Simulation summary

hexagonal Sc6IrSe2 in P-62m was studied in r2SCAN meta-GGA, where its free-carrier plasma energy without interband screening equals 1.81 eV, its lowest principal unscreened plasma frequency equals 1.35 eV, its lowest plasmon energy ħω_pl equals 10.17 eV, its −ε1/ε2 at 633 nm equals 0.34, its opaque-surface solar absorptance α_sol equals 46 % and its daylight transmission at 10 nm thickness equals 36 %.

Within r2SCAN+rVV10, monoclinic KOsONCl5 in P21/m is found to have a formation enthalpy of -1.03 eV atom⁻¹.

Within r2SCAN+rVV10, monoclinic KYGeSe3 in P21/m is found to have a b-axis hole mass mh,b of 0.39 m_e, a hole mass 3° off [101] of 1.2 m_e and a hole mass 11° off [10−1] of 12 m_e.

Within r2SCAN meta-GGA, HfNiAl5 in P4/mmm is found to have a formation enthalpy of -0.46 eV atom⁻¹.

Within r2SCAN+rVV10, rhombohedral FrBiTe2 in R-3m is found to have a mean net atomic charge of Fr from Bader analysis of 0.75 e, a mean net atomic charge of Bi from Bader analysis of 0.89 e and a mean net atomic charge of Te from Bader analysis of -0.82 e.

Bi2(SO4)3 in R-3 was studied in r2SCAN meta-GGA, where its Bi 6s electron count per atom (filled states) equals 1.9, its centroid of the occupied Bi 6s PDOS (E_VBM = 0) equals -7.85 eV, its Bi 6p electron count per atom (filled states) equals 1.1, its centroid of the occupied Bi 6p PDOS (E_VBM = 0) equals -5.49 eV, its S 3p electron count per atom (filled states) equals 1.2 and its centroid of the occupied S 3p PDOS (E_VBM = 0) equals -6.10 eV.

Within r2SCAN meta-GGA, cubic ZrPtZnIn in F-43m is found to have a DOS(EF) of 0.36 per eV per atom.

In experiments on C8H20I4N2O2Pb (C2/c), the volume is 12.74 Å³/atom (100 K, diffraction). Within r2SCAN+rVV10, monoclinic C8H20I4N2O2Pb in C2/c is found to have a mean atomic volume of 12.6 Å^3/atom.

Within r2SCAN meta-GGA, Pt3Cu3Ga2 in Pmmm is found to have a Pt-5d N(EF) per eV per Pt atom of 0.18, a Cu-3d N(EF) per eV per Cu atom of 0.12, a Ga-4s N(EF) per eV per Ga atom of 0.029 and a Ga-4p N(EF) per eV per Ga atom of 0.27.

monoclinic Ca2HfSnO6 in P21/c was studied in r2SCAN meta-GGA, where its absolute value of eQV_zz/h at the hafnium nucleus equals 370 MHz, its highest nuclear quadrupole resonance frequency of hafnium equals 75.6 MHz, its Vzz at the Sn nucleus equals 1.74 ×10²¹ V/m² and its asymmetry parameter of the electric field gradient at Sn equals 0.80.

hexagonal KNiCl3 in P63cm was studied in HSE06 hybrid DFT, where its calculated min. direct gap equals 4.50 eV.

LaZrIn2 in P4/mmm was studied in r2SCAN meta-GGA, where its product of resistivity and electron mean free path along the least favourable axis equals 24.7 ×10⁻¹⁶ Ω m².

tetragonal Cs2TcBr5Cl in I4mm was studied in r2SCAN+rVV10, where its electron DOS mass mde equals 3.5 m_e, its effective DOS Nc (T = 300 K) equals 1.6e+20 per cm³, its energy offset of the next same-spin conduction band equals 0.04 eV, its effective mass (holes) equals 2.4 m_e, its hole DOS mass mdh equals 5.0 m_e and its 300 K effective density of valence-band states NV equals 2.8e+20 per cm³.

orthorhombic SrNb2F11 in Ibam was studied in r2SCAN meta-GGA, where its Drude plasma energy ħΩ_p equals 0.39 eV, its Fermi velocity vF (rms) equals 1.19 ×10⁵ m/s, its ρ0λ product equals 402 ×10⁻¹⁶ Ω m², its minimum plasma frequency equals 0.07 eV, its largest principal plasma frequency equals 0.59 eV and its ρλ product along the best axis equals 181 ×10⁻¹⁶ Ω m².

Within r2SCAN meta-GGA, rhombohedral Y8Ge3AsS4 in R-3m is found to have a free-carrier plasma energy without interband screening of 2.90 eV, a lowest plasmon energy ħω_pl of 16.30 eV, an opaque-surface solar absorptance α_sol of 63 %, a daylight transmission at 10 nm thickness of 44 %, a spectral extent of optical hyperbolicity of 0.00 eV and an interband ε2 averaged over 800–2500 nm of 7.3.

Within r2SCAN meta-GGA, monoclinic Co3RhAs4 in Pm is found to have a saturation magnetization of 0.14 T and a spin polarization P at the Fermi energy of 39 %.

Within r2SCAN meta-GGA, triclinic KNa(O2)3 in P-1 is found to have an electron DOS mass mde of 9.0 m_e, an effective DOS Nc (T = 300 K) of 6.8e+20 per cm³, an energy offset of the next same-spin conduction band of 0.26 eV, an effective mass (holes) of 3.6 m_e, a hole DOS mass mdh of 9.2 m_e and a 300 K effective density of valence-band states NV of 7e+20 per cm³.

Within r2SCAN meta-GGA, tetragonal Sc2MgCBi in P4/mmm is found to have a product of resistivity and electron mean free path along the least favourable axis of 22.7 ×10⁻¹⁶ Ω m².

rhombohedral Rb3Sc3SnSe8 in R-3m was studied in r2SCAN+rVV10, where its Se 4p electron count per atom (filled states) equals 4.8 and its centroid of the occupied Se 4p PDOS (E_VBM = 0) equals -1.89 eV.

Within r2SCAN+rVV10, tetragonal Sn4SbSe3 in I4/mmm is found to have a Drude plasma energy ħΩ_p of 3.43 eV, a Fermi velocity vF (rms) of 5.94 ×10⁵ m/s, a ρ0λ product of 27.7 ×10⁻¹⁶ Ω m², a minimum plasma frequency of 2.54 eV, a largest principal plasma frequency of 3.81 eV and a ρλ product along the best axis of 23.2 ×10⁻¹⁶ Ω m².

monoclinic SnTaO3 in C2 was studied in r2SCAN meta-GGA, where its interband part of Im ε(ω) at a photon energy of 0.5 eV equals 11, its interband part of Im ε(ω) at a photon energy of 0.75 eV equals 7.2, its interband part of Im ε(ω) at a photon energy of 1 eV equals 5.4, its interband part of Im ε(ω) at a photon energy of 1.25 eV equals 4.6, its interband part of Im ε(ω) at a photon energy of 1.5 eV equals 4.4 and its interband part of Im ε(ω) at a photon energy of 2 eV equals 5.4.

hexagonal ScAuGa in P-62m was studied in r2SCAN meta-GGA, where its CIELAB lightness equals 79, its a* value equals 0.00, its b* equals 3 and its CIE 1976 a,b chroma equals 3.

Within r2SCAN meta-GGA, BaAuZn2 in Cmcm is found to have a real part ε1 of the complex permittivity for 633 nm light of -8.2 and a dielectric loss factor ε″ at 633 nm wavelength of 15.

Within r2SCAN+U, monoclinic MgNi2O4 in Cm is found to have a net magnetic moment μ of 0.00 μ_B/atom.

Within r2SCAN meta-GGA, orthorhombic Mn2CoSi in Pmmm is found to have an interband part of Im ε(ω) at a photon energy of 3 eV of 18 and an interband part of Im ε(ω) at a photon energy of 5 eV of 9.5.

Within r2SCAN meta-GGA, tetragonal Ca2RhIr3Sb4 in P-4m2 is found to have a net magnetic moment μ of 0.04 μ_B/atom.

Within r2SCAN meta-GGA, tetragonal Sc4O5 in I4/m is found to have a free-carrier plasma energy without interband screening of 4.23 eV, a lowest principal unscreened plasma frequency of 3.61 eV, a lowest plasmon energy ħω_pl of 2.62 eV, a photon-energy span of the clear window above the plasmon of 1.30 eV, a −ε1/ε2 at 633 nm of 1.6 and an opaque-surface solar absorptance α_sol of 41 %.

Within r2SCAN meta-GGA, cubic NbNiSn in F-43m is found to have a DOS at EF with SOC of 1.13 per eV per atom.

Sn4AsTe3 in P4/mmm was studied in r2SCAN+rVV10, where its interband part of Im ε(ω) at a photon energy of 0.5 eV equals 31, its interband part of Im ε(ω) at a photon energy of 0.75 eV equals 6.4, its interband part of Im ε(ω) at a photon energy of 1 eV equals 13, its interband part of Im ε(ω) at a photon energy of 1.25 eV equals 43, its interband part of Im ε(ω) at a photon energy of 1.5 eV equals 76 and its interband part of Im ε(ω) at a photon energy of 2 eV equals 42.

Within r2SCAN+rVV10, triclinic C13H16O2 in P-1 is found to have an electron DOS mass mde of 11 m_e, an effective DOS Nc (T = 300 K) of 8.9e+20 per cm³, a CB1–CB2 separation of 0.00 eV, an effective mass (holes) of 4.9 m_e, a hole DOS mass mdh of 4.1 m_e and a 300 K effective density of valence-band states NV of 2.1e+20 per cm³.

Within r2SCAN+rVV10, triclinic ZrC5H5Br3 in P-1 is found to have a formation enthalpy of -0.50 eV atom⁻¹.

Experiment gives Fe3Si (D0_3 (AlFe3 type), Fm-3m) a magnetic anisotropy constant of 0.0108 MJ/m³ (0 K). Experiment gives Fe3Si (Fm-3m) a saturation magnetisation of 1.24 T. hexagonal Fe3Si in P63/mmc was studied in r2SCAN+SOC, where its magnetocrystalline anisotropy energy per unit volume equals -0.81 MJ/m³, its magnetic anisotropy ΔE equals -0.077 meV per magnetic atom and its magnetization due to electron spin equals 1.80 T.